ordered Hf₀.₇₅Zr₀.₂₅N in Pmmm
functional: MACE-MPA-0 (machine-learned potential)
K0: 272 GPa

HfNbCu in P4/nmm
functional: HSE12
calculated band gap: 0.0 eV

Mg₃BN₃ in P4/mmm
functional: GLLB-SC
calculated lowest direct bandgap: 1.941 eV

Pb3SiO6 in R-3
functional: r2SCAN meta-GGA
electron effective mass m*: 3.77 m0

Li4Ag4SeS3 in Cm
functional: HSE06 hybrid DFT
calculated band gap: 1.8 eV

Pb₃SnSTe₃ in R3m, uniaxial strain ε = -1% along [0001]
functional: HSE06 hybrid DFT
unit-cell edge length a: 4.490 Å
lattice parameter c: 43.61 Å
ρ: 7.556 g/cc
mean NN distance: 3.126 Å
minimum first-shell distance around Te: 3.153 Å
maximum first-shell bond length around tellurium: 3.261 Å

Rh₂PdSi₂ in P4/mbm
functional: HSE06 hybrid DFT
calculated band gap: 0.0 eV

CdZnTe2 in P3m1
functional: DFT (PBEsol)
ΔEf: -0.4 eV/atom

NaSrAs in F4̄3m
functional: HSE06 hybrid DFT
calculated band gap: 2.0 eV

MnGaSn in I4mm
functional: LAK
electronic density of states near the Fermi level (within about 0.4 eV): 0.464 states/eV per atom
largest atomic spin magnetic moment: 3.844 μB

PtSi3C3Sn in Pm
functional: r2SCAN meta-GGA
ρ: 6.595 g/cc
mean NN distance: 1.973 Å
unit-cell edge length a: 5.753 Å
lattice constant b: 3.218 Å
lattice parameter c: 5.922 Å
conventional-cell β: 94.54 deg

Ga₃AlNAs₃ in Pm, (001) biaxial strain, ε = +0.5%
functional: GFN1-xTB (tight binding)
lowest optical phonon frequency at Γ (imaginary shown as negative): 41.63 cm-1

Hf2MnRu in Fm-3m
functional: r2SCAN meta-GGA
calculated band gap: 0.0 eV

Ca₂NI in P6₃/mmc
functional: mBEEF
calculated band gap: 2.8 eV

Al3GaGeAs2Se in Cm
functional: r2SCAN+D3(BJ)-ATM+SOC
remark: doubtful: it includes the strain energy of another functional's geometry
energy of mixing ΔE_mix (reference states: Ga₄GeAs₂Se and Al₄GeAs₂Se, both in space group I4̄2m): 0.439 meV/atom

rutile-type SiO₂
functional: WC
volume: 8 Å³ per atom
observed: volume = 7.75 Å³/atom (diffraction)